First-principles data

We ran PET-OMat-S (machine-learned potential) on Fe6PtNi2 (C2/m) and found that its formation energy per atom is 0.0 eV atom⁻¹.

We ran r2SCAN meta-GGA on a (001)-oriented PdGa surface (P2_13) (14.6 Å thin film) and found that its surface energy per unit area is 1.2 J m-2.

We ran r2SCAN0 on Bi substituting for Zn (site 2 of 2) in Zn3WN4 (Pmn21) (1 in 12) (remark: doubtful) and found that its theoretical max. energy gap near EF is 1.695 eV. Experimentally, undoped Zn3WN4 (Pmn21) has a band gap of 4.0 eV (powder, diffuse reflectance).

We ran HSE06 hybrid DFT on the neutral point defect V_Pd (next to 1 Fe and 11 Pd) in FePd8 (I4/mmm) (supercell of 27 atoms) (remark: doubtful) and found that its net spin magnetic moment per cell is 18.85 μ_B.

When the neutral point defect S_Se (site 3 of 3) in Pb6SSe3Te2 (P4mm) (supercell of 24 atoms) is calculated with DD-RSH-CAM+SOC, the theoretical max. energy gap near EF is 0.296 eV and the theoretical E_gap (HOMO-LUMO) is 0.296 eV.

We ran HSE06 hybrid DFT on the neutral point defect Pd_i in Rb2PdSe2 (Immm) (supercell of 35 atoms) and found that its theoretical max. energy gap near EF is 1.406 eV and its theoretical E_gap (HOMO-LUMO) is 1.406 eV.

When the point defect Sn_Pb (site 3 of 3) in Pb4Hf3TiO12 (Pm) (1 out of 8) is calculated with HSE06 hybrid DFT, the unit-cell parameter a is 4.175 angstrom, the cell length b is 11.52 angstrom, the c is 5.817 angstrom, the doped-site bond distance d_avg, averaged over the 3 nearest neighbours is 2.204 angstrom and the per-atom volume change ΔV/V0 is 0.113 %.

We ran DFT (PBEsol) on the neutral point defect Al_W in Ti4WAl2C3 (R3m) (supercell of 40 atoms) and found that its N(E) within ~0.4 eV of EF is 0.357 states/eV per atom.

When a (100)-oriented VO2 surface (P-1) (9.2 Å thin film) is calculated with r2SCAN meta-GGA, the average nearest-neighbour interatomic distance is 1.741 angstrom, the distance between the top and bottom atomic planes of the slab is 6.620 angstrom and the minimum nearest-neighbour distance is 1.679 angstrom.

We ran DFT (PBEsol) on a neutral Li interstitial in RuTlTeO6 (P312) (27-atom cell) and found that its maximum displacement of a host atom from its unrelaxed position is 0.121 angstrom.

When the point defect Ge_Sn in α-SnO (1 out of 16) is calculated with MACE-MPA-0 (machine-learned potential) (remark: doubtful: it includes the strain energy of another functional's geometry), the energy of substitution is 0.6 eV.

When the (100) surface of MgHg2Zn2Se5 (I-4m2) (6.2 Å film) is calculated with MS-B86bl, the E_vac − E_VBM is 5.3 eV.